Er4I5 (C2/m): calculated and measured properties

Volume. Calculations give 33.06 Å³/atom with r2SCAN+rVV10. In the lab it is 34.12 Å³/atom (diffraction).